formula & space group & system & experimental value & functional & remark & result \\
\hline
EuOBr & P4/nmm & - & - & hybrid DFT (HSE06) & - & highest spin moment of any atom 5.960 μ_B \\
Cd6Hg4Zn2SbSe11 & Cm & - & - & optPBE-vdW & doubtful: the moment doesn't fit the electron count, so bands are partly filled on this k-mesh & highest spin moment of any atom 0.121 μ_B \\
MnCs$_2$Se$_2$ & Ibam & - & - & DFT-LDA & not the ground state & highest spin moment of any atom 4.653 μ_B \\
MnSnS4 & P2/m & sheet, 3 layers & - & hybrid DFT (HSE06) & - & highest spin moment of any atom 3.578 μ_B \\
Ta$_2$FeInO$_8$ & Cm & - & - & DFT (PBEsol) & - & highest spin moment of any atom 3.988 μ_B; median ħω of optical transitions 6.184 eV; ΔE$_{mix}$ vs. C2/m InTaO$_4$ and C2/m FeTaO$_4$ 14.19 meV atom⁻¹ \\
Np$_2$Se$_5$ & P4$_2$/nmc & - & - & v2-sregTM & doubtful: the k-mesh, or the interpolation on it, may be too coarse & highest spin moment of any atom 3.258 μ_B \\
RuCoYGe$_2$(100) & I$\bar{4}$m2 & 4.0 Å film & - & rev-vdW-DF2 & doubtful & highest spin moment of any atom 0.570 μ_B \\
CrSr$_2$BaF$_8$ & P$\bar{1}$ & - & - & LDA+U & - & highest spin moment of any atom 3.781 μ_B \\
MnSrCs$_2$Br$_6$ & P$\bar{3}$m1 & - & - & DFT (PBEsol) & - & highest spin moment of any atom 4.475 μ_B \\
P$_2$WO$_8$ & P$\bar{1}$ & H$_{O}$ center (site 4 of 6), 1 in 32 & - & DFT (r2SCAN) & doubtful: differences from other cells or methods may come from unequal k-meshes, smearings or other settings & highest spin moment of any atom 0.206 μ_B \\
CeRbSe$_2$ & R$\bar{3}$m & - & - & hybrid DFT (HSE06) & - & highest spin moment of any atom 0.986 μ_B \\
CrSiTe$_3$ & R$\bar{3}$ & free-standing 2D crystal, 1 layer & - & hybrid DFT (HSE06) & - & highest spin moment of any atom 3.441 μ_B \\
MnBaF$_4$(010) & Cmc2$_1$ & 22.6 Å film & - & hybrid DFT (HSE06) & not the ground state & highest spin moment of any atom 4.428 μ_B \\
HgMnO3 & R-3 & - & - & BLYP & - & highest spin moment of any atom 2.340 μ_B \\
HMnOCl & Cmc21 & - & - & r²SCAN+rVV10 & - & highest spin moment of any atom 4.380 μ_B \\
AlV$_2$F$_9$ & P$\bar{3}$m1 & - & - & BEEF-vdW & - & highest spin moment of any atom 1.869 μ_B \\
MnMg$_3$O$_4$(100) & I4/mmm & 8.5 Å film & - & hybrid DFT (HSE06) & not the ground state & highest spin moment of any atom 4.373 μ_B \\
CrLi$_2$F$_6$ & P4$_2$/mnm & - & - & r²SCAN+rVV10 & - & highest spin moment of any atom 1.724 μ_B \\
AlIn$_2$VO$_6$ & R3 & - & - & PBEsol+U & - & highest spin moment of any atom 1.879 μ_B \\
BiTaO4 & P-1 & Nb substituting for Bi (site 1 of 2), 1 in 4 & - & hybrid DFT (HSE06) & doubtful: differences from other cells or methods may come from unequal k-meshes, smearings or other settings & highest spin moment of any atom 1.174 μ_B \\
PtNiLa$_2$O$_6$ & C2/m & Cr$_{Ni}$ center, 1 in 4 & - & DD-RSH-CAM & not the ground state; doubtful: differences from other cells or methods may come from unequal k-meshes, smearings or other settings & highest spin moment of any atom 2.857 μ_B \\
CuAsF5 & C2/c & sheet, 1 layer & - & HSE06+D3 & not the ground state & highest spin moment of any atom 0.825 μ_B \\
K$_2$HF & P4/mmm & Ba$_{K}$ center (next to 4 F and 2 H), 1 in 16 & - & mBEEF & - & highest spin moment of any atom 0.103 μ_B \\
VRb$_2$F$_2$Cl$_4$(110) & C2/m & 22.4 Å film & - & DFT (r2SCAN) & - & highest spin moment of any atom 0.800 μ_B \\
BaYb2NiO5 & - & (100) film, about 7 Å thick, with Co for the outermost Ni & - & hybrid DFT (HSE06) & doubtful: the run may have ended in a false, metastable or unconverged electronic or spin state; 4f moments left out & highest spin moment of any atom 1.624 μ_B \\
VTiO$_4$ & P2$_1$/m & - & - & PBEsol+SOC & - & highest spin moment of any atom 0.902 μ_B; largest absolute orbital contribution to an atom's magnetic moment 0.020 μ_B \\
ZnN6 & C2 & Mo substituting for Zn, 12.5% Mo & - & DFT (PBEsol) & doubtful: differences from other cells or methods may come from unequal k-meshes, smearings or other settings & highest spin moment of any atom 0.833 μ_B \\
Zn$_2$MnN$_3$(110) & Cmc2$_1$ & 9.4 Å film & - & hybrid DFT (HSE06) & not the ground state; doubtful: the result may have an error that comes from the set-up or the analysis & highest spin moment of any atom 2.090 μ_B \\
brownmillerite GaMnSr$_2$O$_5$ & - & - & ordered moment = 3.16 μB (for Mn, neutron powder diffraction) & HISS & - & highest spin moment of any atom 3.526 μ_B \\
NaCl-type PuTe & - & - & - & hybrid DFT (HSE06) & - & highest spin moment of any atom 5.329 μ_B \\
V$_2$In$_2$O$_7$(110) & C2/m & 15.4 Å film & - & vdW-DF-cx & - & highest spin moment of any atom 0.895 μ_B \\
β-MoMgO$_4$ & C2/m & P$_{Mg}$ center (site 1 of 2), 12.5% P & - & hybrid DFT (HSE06) & doubtful: differences from other cells or methods may come from unequal k-meshes, smearings or other settings & highest spin moment of any atom 0.475 μ_B \\